Mg2CdZn2S5 (I-4m2) by DFT (r2SCAN) -> formation energy per atom -1.22 eV per atom
Na<sub>2</sub>Cs<sub>2</sub>OAt<sub>2</sub> (I4/mmm, No. 139) by SG4 -> G<sub>VRH</sub> 4.90 GPa, VRH-averaged elastic modulus E 12.64 GPa, C<sub>11</sub> 22.67 GPa, C<sub>12</sub> 20.20 GPa, C<sub>13</sub> 1.74 GPa
Ga<sub>2</sub>PdRhTi<sub>2</sub> (P-6m2, No. 187) by DFT-PBEsol -> room-temperature resistivity 24.5 μΩ-cm
SbNO (P3<sub>2</sub>, No. 145) by DFT-PBEsol -> V/N 16.5 Å³ per atom
SeO<sub>3</sub> (P6<sub>3</sub>22, No. 182) by DFT (r2SCAN) -> min. optical phonon freq. at Γ (imag. as negative) 186.8 cm^-1
Cd<sub>3</sub>Mg<sub>2</sub>S<sub>4</sub>Se (R3m, No. 160) by TASK -> harmonic average of the effective mass of holes over crystal directions 0.565 m0
GaGe (Cm, No. 8) by HISS -> D(E) averaged from about 0.2 eV below to about 0.2 eV above E<sub>F</sub> 0.183 states/eV per atom, average Fermi velocity 11.64 10⁵ m/s
Zn2Y2Cu2As3P (Cm), +2% biaxial strain in the (001) plane by GAM -> strain energy per atom 4.430 meV per atom, average in-plane stress (tensile positive) 1.936 GPa
GaKS<sub>2</sub> (I4/mcm, No. 140) by optB88-vdW (remark: doubtful: it includes the strain energy of another functional's geometry) -> formation energy per atom -1.18 eV per atom
rhombohedral BiAlO3 (R3c), +0.8% biaxial strain in the (11-20) plane by DFT (r2SCAN) -> lattice constant a 5.400 Å, lattice parameter c 13.46 Å, D<sub>calc</sub> 8.369 g/cm3, average nearest-neighbour interatomic distance 1.953 Å, shortest Al–neighbor distance in the first coordination shell 1.871 Å, longest Al–neighbour distance in the first coordination sphere 2.004 Å; vs measured: unstrained BiAlO3 (R3c): a = 5.375, c = 13.391 Å (powder); unstrained BiAlO3 (perovskite, R3c): density = 8.201 g/cm³ (from unit-cell volume)
SnSr<sub>6</sub>GeO<sub>2</sub> (Fm-3m, No. 225) by DFT (LDA) -> θ<sub>D</sub> from the mean sound velocity 328.7 K
SbAu3 (Pmmn) by hybrid DFT (HSE06) -> calculated VBM–CBM gap 0.00 eV
scheelite HfGeO<sub>4</sub>, +2.4% biaxial strain parallel to (001), zero out-of-plane strain by AM05 -> calculated VBM–CBM gap 3.53 eV
BaO (P63/m) by hybrid DFT (HSE06) -> calculated E<sub>g</sub>^dir 2.652 eV; vs measured: BaO (NaCl type, Fm-3m): smallest direct gap = 3.98 eV (single crystal, 2 K, direct gap at X point)
Ag2 Mg1 Si1 Te4 (I4̄2m, tetragonal) by PBEsol0 -> calculated E<sub>g</sub>^dir 1.965 eV
MgGeN<sub>2</sub> (R-3m, No. 166), (10-10) biaxial strain, ε = +3% by DFT (r2SCAN) -> V/N 9.9 Å³ per atom